First-principles data

[DFT-PBEsol] γ-TiCu [P4/nmm], neutral Ti-on-Cu antisite, 32-atom cell, Ti-rich (remark: doubtful: it includes the strain energy of another functional's geometry): formation enthalpy = 0.8 eV
[r²SCAN+rVV10] Sr2NBr [R-3m], N-site O, 1 in 7 (remark: doubtful): net magnetic moment of the simulation cell (spin only) = 0.000 Bohr magnetons, largest single-site spin moment (m_max) = 0.000 Bohr magnetons
[DFT-PBEsol] Ge2Si [Pmn21], Ge-site Sb (next to 3 Ge and 1 Si), 1 in 16: calculated largest energy gap near the Fermi level = 0.380 eV, calculated occupied-unoccupied gap = 0.000 eV
[rev-vdW-DF2] Sn5PbO6 [P4mm], Sn-site Bi (site 2 of 5), 10% Bi: unit-cell edge length a = 3.868 Å, cell parameter along the c axis = 14.35 Å, mean dopant–neighbour distance over the 4 closest atoms = 2.243 Å, volume change per atom = -2.650 %
[DFT-PBE] NiAs-type CuSn, (10-10) slab, 7.1 Å film: E_vac − EF = 4.0 eV
[DFT-PBEsol] Cd3Se2Te [Cmc21], (110) slab, 13.0 Å film: electron affinity = 4.4 eV
[DFT-r2SCAN] ordered Sn0.25Ge0.5Si0.25 [I212121]: volume per atom = 25 Å3/atom
[DFT-PBE] HfZr3O8 [I-42m], neutral O vacancy (next to 1 Hf and 1 Zr), 24-atom cell, from the pure elements: formation enthalpy = 5.8 eV
[PET-OMat-S (machine-learned potential)] NiAs-type PtBi [P63/mmc], (11-20) surface, 8.7 Å film: surface energy = 0.5 J/m2
[DFT-PBE] zinc blende InP, (110) slab, 10.4 Å film (remark: doubtful: it includes the strain energy of another functional's geometry): surface energy = 0.6 J/m2; vs measured: surface energy = 0.86 J/m² (single crystal, (110) face, indentation bend fracture)
[DFT-PBEsol] cubic TiSrO3: volume per atom = 12 Å3/atom; vs measured: volume = 11.85 Å³/atom (diffraction)
[DFT-PBE] Al3CuAg [P3m1], (11-20) slab, 4.3 Å film: surface energy = 0.8 J/m2
[PET-OMat-S (machine-learned potential)] Cu2WP2Cl2, neutral P vacancy in a sheet, 28-atom cell, from the pure elements (remark: doubtful: it relaxed to a cell whose proportions differ from the given one's by over 8%): formation enthalpy = 1.6 eV
[DFT-HSE06] Co2AgNaO4 [P-1]: calculated energy gap = 3.4 eV
[LAK] SnPbSeTe [R3m], (11-20) slab, 4.5 Å film (remark: doubtful: it includes the strain energy of another functional's geometry): surface energy = 0.1 J/m2
[DFT-r2SCAN] GeC [Cm]: unit-cell edge length a = 5.590 Å, lattice parameter b = 3.228 Å, cell parameter along the c axis = 13.35 Å
[HSE06@PBE] CdCa3C4O12 [P-1]: calculated energy gap = 6.1 eV
[WC] PtSnSe3S, nanosheet (remark: doubtful): electron affinity = 4.6 eV
[optB88-vdW] ordered Hf0.75Zr0.25O2 [Amm2], neutral vacant O site (site 5 of 6), 24-atom cell, from the pure elements (remark: doubtful: it includes the strain energy of another functional's geometry): formation enthalpy = 6.7 eV
[vdW-DF-C09] Al6NbTi [P4/mmm]: average DOS within approximately ±0.4 eV of the Fermi level = 0.327 states/eV per atom
[DFT-r2SCAN] AlGaIn2N4 [I-4], neutral Al antisite on the Ga site, 32-atom cell, from the pure elements: formation enthalpy = -1.9 eV
[DFT-PBE] L12 MnNi3 [Pm-3m], (111) surface, 8.2 Å film: E_vac − EF = 4.7 eV
[DFT-PBEsol] PbSnSSe [R3m], (11-20) surface, 6.3 Å film: electron affinity = 4.0 eV
[DFT (LDA)] InGaS3 [C2/m], (001) surface, 14.0 Å film (remark: doubtful: it includes the strain energy of another functional's geometry): surface energy = 0.9 J/m2
[optB86b-vdW] MoSeTe [P63mc], nanosheet, 2 layers (remark: doubtful): E_vac − E_VBM = 5.6 eV
[MACE-MPA-0 (machine-learned potential)] AlY2ScO6 [P-6m2]: heat of formation = -3.5 eV atom⁻¹
[PBE+D3] SiO2, (001) film, about 9 Å thick: electron affinity = 4.6 eV
[DFT-PBEsol] Ta3Ge4Si2 [C2], (001) slab, 20.0 Å film: E_vac − EF = 4.4 eV
[LAK] ordered WSe1.5Te0.5 [C2/m], nanosheet, 1 layer: average electron effective mass = 0.40 m_e
[DFT-r2SCAN] AlTh2 [I4/mcm], (101) slab, 6.7 Å film: avg. NN distance rNN = 3.047 Å, slab thickness d between the centres of the outermost atoms = 5.086 Å, separation of the closest pair of atoms = 2.840 Å
[DFT-r2SCAN] Mo2WC3 [Cm], (010) slab, 5.8 Å film: avg. NN distance rNN = 2.088 Å, slab thickness d between the centres of the outermost atoms = 4.181 Å, separation of the closest pair of atoms = 2.026 Å
[DFT (LDA)] AlInSe2Te [Cm], nanosheet, 1 layer: average DOS within approximately ±0.2 eV of the Fermi level = 0.131 states/eV per atom